## KAg2SbS4 in I-42m
r2SCAN+rVV10 results
unit-cell parameter a: 6.865 Å
unit cell dimension c: 8.349 Å
observed: a = 6.886, c = 8.438 Å (diffraction)

## BiO8Se2V in P21/c, #14
LAK results
unit-cell parameter a: 6.904 Å
unit cell dimension b: 7.181 Å
unit cell dimension c: 27.615 Å
unit-cell angle β: 90.24 deg

## lithium copper vanadate in Imma, #74, on the r2SCAN structure
HSE06 results
remark: on the structure from r²SCAN
optical permittivity ε_opt: 4.23

## Li2O6TeW in P21/c, #14
rev-vdW-DF2 results
ΔE_f: -2.0 eV/atom

## TiOCl in Pmmn
revTPSS results
remark: it relaxed far from the starting structure
unit-cell parameter a: 3.243 Å
unit cell dimension b: 4.003 Å
unit cell dimension c: 9.347 Å
observed: a = 3.38 Å (single crystal, X-ray diffraction, on the paper's own axes)

## tungsten tetrachloride in C2/m, #12
r2SCAN0 results
W spin magnetic moment m_s: 0.00 μ_B

## KB6 in Pm-3m
vdW-DF3-opt2 results
unit-cell parameter a: 4.201 Å
observed: a = 4.232 Å (CaB6 type, 300 K, X-ray diffraction)

## C15 ZrFe2 in Fd-3m
r²SCAN results
C66: 95.9 GPa

## FeGa3 in P42/mnm
BLYP results
theoretical direct band gap: 0.73 eV

## rutile germanium dioxide in P42/mnm, #136
rVV10, Reuss's bound, as under hydrostatic pressure results
bulk elastic modulus: 191 GPa
observed: bulk modulus 258 GPa (argutite, isothermal)

## pyrite-type platinum diantimonide in Pa-3, #205
vdW-DF-cx results
longitudinal sound speed: 4.30 km s⁻¹
transverse sound velocity v_t: 2.38 km s⁻¹
θ_D: 277 K
observed: Debye temperature 325 K (single crystal, 300 K, calorimetric, approximate, heat capacity)

## delafossite CuLaO2
r2SCANh results
volume per atom: 18 Å^3/atom
observed: volume 18.10 Å³/atom (diffraction)

## chalcopyrite zinc germanium phosphide in I-42d, #122
vdW-DF2 results
C33: 98.6 GPa
C44: 54.4 GPa
C66: 53.0 GPa

## monoclinic double perovskite NbO6Sr2Yb
HSE06+D3 results
theoretical bandgap: 5.0 eV

## rock-salt NbC in Fm-3m
optB88-vdW results
G_iso: 203 GPa
orientation-averaged Young's modulus: 497 GPa
ν (polycrystalline): 0.224
C11: 659 GPa
C12: 121 GPa
C13: 121 GPa
observed: shear modulus 182 GPa, Young's modulus 580 GPa, Poisson's ratio 0.22 (cubic, 293 K), C11 620 GPa (rock salt, single crystal), C12 200 GPa (rock salt, single crystal)

## andradite garnet Ca3Fe2O12Si3
B3LYP results
G_iso: 84.3 GPa
orientation-averaged Young's modulus: 212 GPa
ν (polycrystalline): 0.258
C11: 268 GPa
C12: 85.5 GPa
C13: 85.5 GPa
observed: shear modulus 90 GPa (andradite, garnet, single crystal, 298 K, 96 mol% andradite), C11 289 GPa (andradite, garnet, single crystal, 298 K, 96 mol% andradite), C12 92 GPa (andradite, garnet, single crystal, 298 K, 96 mol% andradite)

## pyrite FeS2 in Pa-3
vdW-DF-cx results
bulk elastic modulus: 175 GPa
observed: bulk modulus 148 GPa (pyrite, 298 K, Drickamer press XRD compression)

## Laves phase Bi2Rb
vdW-DF2 results
volume per atom: 41 Å^3/atom

## wolframite-type magnesium tungstate
r²SCAN results
total (electronic + ionic) dielectric constant: 13
observed: static permittivity 18 (298 K, eps11 component, 5-500 kHz)

## Cs2HgSn3S8 in P212121
r²SCAN results
cohesive energy E_coh: 3.26 eV/atom

## violet tungsten oxide in P2/m, #10
r2SCANh results
W spin magnetic moment m_s: 0.07 μ_B

## ferroelectric LiTaO3 in R3c
vdW-DF-cx results
theoretical bandgap: 3.8 eV
observed: band gap 4.8 eV (powder, UV-vis diffuse reflectance)

## MgCu2-type V2Zr
BEEF-vdW results
longitudinal sound speed: 4.85 km s⁻¹
transverse sound velocity v_t: 1.14 km s⁻¹
θ_D: 151 K
observed: Debye temperature 219 K (Laves phase, calorimetric)

## 8H hexagonal perovskite Ba4LiO12Ta3
HSE06 results
ΔE_f: -3.1 eV/atom